In experiments on bulk CdS (sphalerite, F-43m), the band gap is 2.4 eV. At the PBE level, a (110)-oriented zinc blende CdS surface (space group F4̄3m) (thickness t = 8.3 Å) shows a theoretical minimum vertical band gap of 1.638 eV.
According to PBE, a (112̄0)-oriented rhombohedral CuZn surface (space group R3̄m) (thickness t = 7.8 Å) (remark: doubtful: it includes the strain energy of another functional's geometry) has a surface energy per unit area of 1.14 J/m2.
As measured, TiTe2 (1T-CdI2 type, P-3m1) has a work function of 5.5 eV ((001) face, very-low-energy electron diffraction). According to LDA, a 2D sheet of 1T-TiTe₂ (N = 2 layers) has a vacuum work function of 5.03 eV.
According to r2SCAN, the neutral Nb vacancy in tetragonal NbP (space group I4₁md) (36-atom supercell, P-rich conditions) (remark: doubtful) has a formation energy of 2.48 eV.